Within LDA+U, VOCl [No. 59] is found to have a magnetic moment per atom of 0.7 μ_B/atom.

Within r²SCAN+D3(BJ), a neutral Al vacancy in AlIn<sub>3</sub>N<sub>2</sub>P<sub>2</sub> [No. 38] (supercell of 32 atoms) is found to have a calculated occupied-unoccupied gap of 0.000 eV.

Cd substituting for In in InAsS [P21/m] (1 in 8) was studied in DFT (PBEsol) (remark: doubtful), where its ΔE<sub>sub</sub> equals 0.3 eV.

In6Ga6PN9As2 [P3m1] (middle pair) was studied in hybrid DFT (HSE06) (remark: doubtful: it includes the strain energy of another functional's geometry), where its pair binding energy (negative = bound) equals -0.387 eV.

Within DFT (PBEsol), Sn substituting for Ir in Ca4IrO6 [R-3c] (1 in 4) is found to have a total spin moment m<sub>s</sub> of the cell of 3 μ_B and a largest atomic spin magnetic moment of 0.526 μ_B.

HfGeO<sub>4</sub> [No. 14] was studied in DFT (PBEsol), where its hole effective mass m<sub>h</sub>* harmonically averaged over directions equals 1.804 m0.

Within hybrid DFT (HSE06), substitutional Na on the Sr site (next to 12 Rh and 6 Zn) in Zn<sub>5</sub>Rh<sub>5</sub>Sr<sub>2</sub> [No. 47] (1 out of 4) (remark: doubtful: it includes the strain energy of another functional's geometry) is found to have a ΔE<sub>sub</sub> of 1.8 eV.

The (001) surface plane of IrTaSi [No. 62] (10.9 Å thick film) was studied in PET-MAD-S 1.6 (machine-learned potential), where its surface energy per unit area equals 2.9 J m⁻².

Within r²SCAN+D3(BJ), a neutral Hg vacancy (site 1 of 2) in Zn<sub>3</sub>Hg<sub>2</sub>CdS<sub>6</sub> [No. 156] (relative to the pure elements, supercell of 48 atoms) (remark: doubtful) is found to have a formation enthalpy of 2.2 eV.

AlZnAg<sub>2</sub>Y<sub>4</sub> [No. 166] was studied in hybrid DFT (HSE06), where its calculated band gap E<sub>g</sub> equals 0.0 eV.

Within r²SCAN+D3(BJ), AlRh<sub>8</sub> [No. 139] is found to have an electronic density of states near the Fermi level (within about 0.2 eV) of 1.431 states/eV per atom.

Within DFT (PBEsol), the (101) surface plane of Ni<sub>2</sub>SrGe<sub>2</sub> [No. 139] (15.3 Å thick film) is found to have a surface energy per unit area of 1.2 J m⁻².

Y substituting for La in Ba2LaRuO6 [R-3] (1 in 4) was studied in AM05 (remark: not the ground state; doubtful: the moment doesn't fit the electron count, so bands are partly filled on this k-mesh), where its total spin moment m<sub>s</sub> of the cell equals 8.41 μ_B and its largest atomic spin magnetic moment equals 1.735 μ_B.

A neutral vanadium vacancy (site 2 of 5) in IrV<sub>11</sub> [No. 12] (24-atom host supercell, V-rich regime) was studied in r²SCAN+SOC (remark: doubtful: it includes the strain energy of another functional's geometry), where its formation enthalpy equals 3.1 eV.

Within OFR2, CoGa2Al6 [P-62m] (remark: doubtful: it includes the strain energy of another functional's geometry) is found to have a ΔE<sub>f</sub> of -0.2 eV per atom.

Substitutional Sn on the Ga site (site 1 of 2) in Ga<sub>4</sub>ZnGeN<sub>6</sub> [No. 8] (1 out of 12) was studied in DFT (PBEsol), where its ΔE<sub>sub</sub> equals 2.7 eV.

BiPu<sub>4</sub>Sb<sub>3</sub> [No. 221] was studied in DFT (LDA), where its ΔE<sub>f</sub> equals -0.5 eV per atom.

The (10-10) surface plane of Bi<sub>2</sub>AgPt [No. 164] (3.8 Å thick film) was studied in HSE12 (remark: doubtful), where its electron work function equals 4.5 eV.

The (110) surface plane of Nb<sub>2</sub>Ti<sub>2</sub>CN<sub>3</sub> [No. 123] (10.8 Å thick film) was studied in hybrid DFT (HSE06), where its electronic density of states near the Fermi level (within about 0.2 eV) equals 0.312 states/eV per atom.

Within DFT (r2SCAN), HgZn<sub>3</sub>Cd<sub>4</sub>Se<sub>4</sub>Te<sub>4</sub> [No. 8] (remark: doubtful: it includes the strain energy of another functional's geometry) is found to have an E<sub>mix</sub> (ref. CdZnSeTe and CdHgSeTe, both R3m) of -3.410 meV/atom.

The (100) surface plane of CuNa<sub>2</sub>CsS<sub>2</sub> [No. 139] (4.9 Å thick film) was studied in HSE12, where its E<sub>vac</sub> − E<sub>VBM</sub> equals 4.2 eV.

Within DFT (r2SCAN), Mo4NiCuAl10 [Pmmm] is found to have an a-axis lattice constant of 3.748 Å, a unit cell dimension b of 7.499 Å and a unit-cell parameter c of 8.206 Å.

In the lab, As2Te3 (C2/m) shows a band gap of 0.46 eV (alpha, monoclinic). α-As<sub>2</sub>Te<sub>3</sub> was studied in HSE06+D3(BJ), where its calculated largest gap near E<sub>F</sub> equals 0.816 eV and its calculated occupied-unoccupied gap equals 0.816 eV.

When undoped GeS2 (amorphous) is measured, the optical gap is 3.07 eV. Substitutional Br on the S site in GeS<sub>2</sub> [No. 137] (1 out of 16) was studied in HSE06+D3(BJ), where its calculated largest gap near E<sub>F</sub> equals 1.649 eV and its calculated occupied-unoccupied gap equals 0.000 eV.

Within hybrid DFT (HSE06), a neutral Br vacancy (14-fold site) in Li<sub>2</sub>Cs<sub>3</sub>Br<sub>5</sub> [No. 44] (supercell of 30 atoms) is found to have a calculated largest gap near E<sub>F</sub> of 4.150 eV, a calculated occupied-unoccupied gap of 0.167 eV, a total spin moment m<sub>s</sub> of the cell of 1 μ_B and a largest atomic spin magnetic moment of 0.045 μ_B.

Within N12, the (110) surface plane of WSb<sub>2</sub>S [No. 12] (9.4 Å thick film) is found to have an electronic density of states near the Fermi level (within about 0.2 eV) of 0.422 states/eV per atom.

Substitutional Br on the F site in scheelite-type ScLiF<sub>4</sub> (1 out of 16) was studied in r²SCANh, where its calculated largest gap near E<sub>F</sub> equals 5.835 eV and its calculated occupied-unoccupied gap equals 5.835 eV.

Within N12, substitutional P on the N site (6-fold site) in TaLaN<sub>2</sub>O [No. 42] (1 out of 16) (remark: doubtful: it includes the strain energy of another functional's geometry) is found to have a ΔE<sub>sub</sub> of 2.4 eV.

Substitutional S on the Cl site in a sheet of WO<sub>2</sub>Cl<sub>2</sub> (doped with 25% sulfur) was studied in DFT (PBEsol) (remark: doubtful), where its E<sub>vac</sub> − E<sub>VBM</sub> equals 7.1 eV.

PtPdLu<sub>2</sub>Si<sub>2</sub> [No. 7] was studied in DFT (r2SCAN), where its avg. distance from Pt to its 3 NNs equals 2.349 Å and its avg. distance from Pd to its 3 NNs equals 2.353 Å.

Cl substituting for Br (4-fold site) in YbBr2 [Pbca] (1 in 16) was studied in hybrid DFT (HSE06) (remark: doubtful: two programs disagree under PBEsol), where its a-axis lattice constant equals 7.132 Å, its unit cell dimension b equals 13.97 Å, its unit-cell parameter c equals 7.363 Å and its average nearest-neighbor distance at the 4-coordinate dopant site equals 2.987 Å.

Within DFT (PBEsol), the (001) surface plane of monoclinic FeAsO<sub>4</sub> (11.0 Å thick film) (remark: not the ground state) is found to have a magnetic moment per atom of 0.7 μ_B/atom.